Simulation summary

With HSE06, we obtain for KHBr2 in P63/mmc, no. 194 a unit cell dimension a of 5.178 Å, a lattice constant c of 12.88 Å, a theoretical density of 2.220 g/cm3, a mean nearest-neighbor separation of 2.110 Å and a shortest interatomic contact of 1.695 Å. Calculations on Nb substituting for Zr in YSc2ZrSb2 in I4mm (1 in 5) with r2SCAN yield a unit cell dimension a of 4.226 Å, a lattice constant c of 16.05 Å, an average nearest-neighbor distance at the 5-coordinate dopant site of 3.045 Å and a relative change in mean atomic volume of -0.594 %. Calculations on Ti4MnRh3 in P4/mmm, no. 123 with r2SCAN yield a unit cell dimension a of 2.994 Å, a lattice constant c of 12.71 Å, a theoretical density of 8.088 g/cm3, a mean nearest-neighbor separation of 2.628 Å and a shortest interatomic contact of 2.552 Å. Calculations on ordered Mg0.2Cd0.8S in I-4, no. 82 with r2SCAN yield a unit cell dimension a of 9.224 Å and a lattice constant c of 5.837 Å. Calculations on Te substituting for Sb in Ga3NPSb in C2 (1 in 5) with r2SCAN yield a unit cell dimension a of 5.386 Å, a b-axis lattice constant of 16.05 Å, a lattice constant c of 3.797 Å, an average nearest-neighbor distance at the 4-coordinate dopant site of 2.640 Å and a relative change in mean atomic volume of 0.522 %. Calculations on BaCu2S2 in Pnma, no. 62 with r2SCAN yield a unit cell dimension a of 9.240 Å, a b-axis lattice constant of 4.027 Å and a lattice constant c of 10.35 Å. Measurements on BaCu2S2 (Pnma) find a = 9.273, b = 4.053, c = 10.38 Å (diffraction, on the paper's own axes). Calculations on Na incorporated on the Ti sublattice in Ruddlesden-Popper Sr2TiO4 in I4/mmm, no. 139 (1 out of 5) with r2SCAN yield a unit cell dimension a of 3.950 Å, a lattice constant c of 12.57 Å, an average nearest-neighbor distance at the 6-coordinate dopant site of 2.150 Å and a relative change in mean atomic volume of 3.089 %. Calculations on Ru incorporated on the Ta sublattice (10-fold site) in Ta2Si in Pnma, no. 62 (1 out of 16) with r2SCAN yield a unit cell dimension a of 6.747 Å, a b-axis lattice constant of 3.470 Å, a lattice constant c of 8.217 Å, an average nearest-neighbor distance at the 10-coordinate dopant site of 2.769 Å and a relative change in mean atomic volume of -1.219 %. With r2SCAN, we obtain for La incorporated on the Mo sublattice in WC-type MoN in P-6m2, no. 187 (5.56% La substitution) a unit cell dimension a of 2.890 Å, a lattice constant c of 2.914 Å, an average nearest-neighbor distance at the 6-coordinate dopant site of 2.407 Å and a relative change in mean atomic volume of 4.609 %. Calculations on ordered Sn0.0625Ge0.125Si0.8125 in P-42m, no. 111 with r2SCAN yield a unit cell dimension a of 5.542 Å and a lattice constant c of 11.06 Å. Calculations on Pb incorporated on the Bi sublattice in demicheleite-(Cl) (BiSCl) (1 out of 8) with r²SCAN+D3(BJ) yield a unit cell dimension a of 7.963 Å, a b-axis lattice constant of 4.010 Å, a lattice constant c of 9.572 Å, an average nearest-neighbor distance at the 5-coordinate dopant site of 2.853 Å and a relative change in mean atomic volume of -0.957 %. With r2SCAN, we obtain for Te substituting for S (next to 3 Cd and 1 Zn) in Cd3Zn2S2Se3 in R3m (25% Te) a unit cell dimension a of 4.161 Å, a lattice constant c of 51.76 Å, an average nearest-neighbor distance at the 4-coordinate dopant site of 2.714 Å and a relative change in mean atomic volume of 3.716 %. Calculations on Lu incorporated on the Sc sublattice (next to 6 C) in ScAl2CNO in R-3m, no. 166 (1 out of 6) with r2SCAN yield a unit cell dimension a of 3.237 Å, a lattice constant c of 44.53 Å, an average nearest-neighbor distance at the 6-coordinate dopant site of 2.405 Å and a relative change in mean atomic volume of 0.935 %. With PBEsol, we obtain for Mn substituting for Cu (site 3 of 3) in Pt2Cu5Zn in Pbam (1 in 20) a unit cell dimension a of 5.235 Å, a b-axis lattice constant of 10.47 Å, a lattice constant c of 3.669 Å, an average nearest-neighbor distance at the 12-coordinate dopant site of 2.621 Å and a relative change in mean atomic volume of 0.545 %. With r2SCAN, we obtain for Sr incorporated on the Y sublattice in Ba2YB2O6Cl in P21/m, no. 11 (1 out of 4) a unit cell dimension a of 6.485 Å, a b-axis lattice constant of 5.335 Å, a lattice constant c of 11.43 Å, an average nearest-neighbor distance at the 7-coordinate dopant site of 2.495 Å and a relative change in mean atomic volume of 2.407 %. With HSE06, we obtain for RbCdBiBr6 in P312, no. 149 a unit cell dimension a of 7.351 Å, a lattice constant c of 7.644 Å, a theoretical density of 4.114 g/cm3, a mean nearest-neighbor separation of 2.886 Å and an average distance from Br to its 2 nearest neighbors of 2.836 Å.